TiS (space group P4/nmm), on the lattice of ZrS
functional: PBE
basal-plane ρλ: 5.994 10⁻¹⁶ Ω m²
ρ0 × λ (∥ c): 88.27 10⁻¹⁶ Ω m²

NaFeSn2O6 (sodium iron tin oxide) (space group C2/c), +1.6% biaxial strain in the (001) plane, other dimensions held
functional: r²SCAN
remark: not the ground state
me*: 2.06 m₀

Mg6Zn2CN (space group P4/mmm), +0.8% biaxial strain in the (100) plane
functional: PET-OMat-S (machine-learned potential)
strain-induced change in total energy: 0.885 meV atom⁻¹
average in-plane stress (σxx + σyy)/2 (tensile > 0): 1.054 GPa

CrWB2 (chromium tungsten boride) (space group Amm2), +1.2% biaxial strain in the (100) plane
functional: LDA
longest center-to-vertex distance in the B coordination polyhedron: 1.785 angstrom
out-of-plane strain ε⊥ for the (100) orientation: -0.780 %

LiPd intermetallic (space group P-6m2), -1.5% biaxial strain in the (10-10) plane
functional: WC+SOC
density of states within about 0.2 eV of the Fermi energy: 0.312 states/eV per atom
mean magnitude of the group velocity on the Fermi surface: 7.580 10⁵ m/s

MoW3S8 (space group Imm2), +1.6% biaxial strain in the (001) plane, other dimensions held
functional: GFN1-xTB (tight binding)
me*: 0.77 m₀

Co2Te3O8 (space group C2/c)
functional: PBE+U
lattice constant a: 12.88 angstrom
lattice parameter b: 5.283 angstrom
c-axis length: 11.73 angstrom
∠(a, c) of the conventional cell: 98.90 °
lab value: a = 12.69, b = 5.211, c = 11.632 Å (single crystal, single-crystal X-ray diffraction, on the paper's own axes)

TiS2 (titanium sulfide), 2D form
functional: WC
vacuum work function: 5.70 eV